Simulation summary

InZn2Y6 (#71) | r2SCAN | states at the Fermi level: 0.76 per eV per atom
BaZrO3 (I4/mcm) | r2SCAN | quadrupole coupling size (Zr): 0.035 MHz | highest NQR line (Zr): 0.011 MHz
KCaCO3F (#187) | r2SCAN | quadrupole coupling size (Ca): 2.23 MHz | highest NQR line (Ca): 0.479 MHz | field gradient Vzz (C): 3.23 ×10²¹ V/m² | field gradient's asymmetry (C): 0.00 | field gradient Vzz (O): 10.8 ×10²¹ V/m² | field gradient's asymmetry (O): 0.88
Ga4AuPtSr2 (#38) | r2SCAN | interband ε2 (0.5 eV): 49 | interband ε2 (0.75 eV): 45 | interband ε2 (1 eV): 28 | interband ε2 (1.25 eV): 22 | interband ε2 (1.5 eV): 24 | interband ε2 (2 eV): 13
Hg2CaCs3Cl9 (#164) | HSE06 | theoretical band gap: 2.46 eV
Pd3K3As2 (#166) | r2SCAN+rVV10 | permittivity at 633 nm (ε1): 0.53 | permittivity at 633 nm (ε2): 4.1
MoCaSiO5 (#15) | r2SCAN+U | nearest neighbours (Si–O): 1.64 Å | nearest neighbours (Mo–O): 1.92 Å | nearest neighbours (Ca–O): 2.29 Å
InAlN2 (I-42d) | r2SCAN shifted to the HSE06 gap | theoretical onset above band gap: 0.07 eV | onset of direct absorption at 10 per μm: 3.48 eV | direct absorption at 589 nm: 0.00 per μm | efficiency of an ideal solar cell 0.5 μm thick by direct absorption: 10.3 %
SrSiAs2O8 (#12) | r2SCAN | elastic constant (C44): 58.9 GPa | elastic constant (C55): 54.5 GPa | elastic constant (C66): 65.3 GPa | elastic constant (C15): -22.0 GPa | elastic constant (C25): -17.8 GPa | elastic constant (C35): -16.3 GPa
Sr2FeO3Br (P4/nmm) | r2SCAN+U+rVV10 | electron density of states mass: 18 m_e | effective density of conduction states at 300 K: 1.9e+21 per cm³ | distance to the next conduction band of its spin: 0.00 eV | hole mass: 1.2 m_e | hole density of states mass: 4.0 m_e | effective density of valence states at 300 K: 2e+20 per cm³
Ni3Zr4As8 (#115) | r2SCAN | mean Bader basin volume (Zr): 13.8 Å³ | mean Bader basin volume (Ni): 12.1 Å³ | mean Bader basin volume (As): 20.5 Å³
Cu3KP3O8F6 (#15) | r2SCAN+U | volume: 13.0 Å³/atom; vs measured: volume 12.78 Å³/atom (120 K, diffraction)
CuTlRbBr6 (#1) | r2SCAN+rVV10 shifted to the HSE06 gap | refractive index at long wavelengths: 2.05 | electronic permittivity: 4.20 | refractive index at 589 nm: 2.04 | birefringence at long wavelengths: 0.191 | birefringence at 589 nm: 0.824 | onset of direct absorption at 1 per μm: 2.03 eV
Bi3B7O12 (#2) | r2SCAN | mean Bader basin volume (Bi): 30.1 Å³ | mean Bader basin volume (B): 1.4 Å³ | mean Bader basin volume (O): 14.9 Å³
RbBiSeS (R3m) | r2SCAN+SOC | valence spin splitting: 81 meV | conduction spin splitting: 0.00 meV | conduction spin splitting coefficient α: 0.06 eV Å
C11H10O3 (P21) | r2SCAN+rVV10 | hole mass (along b): 1.3 m_e | hole mass (at 2° from a): 1.5 m_e | hole mass (at 2° from the normal to the ab plane): 6.4 m_e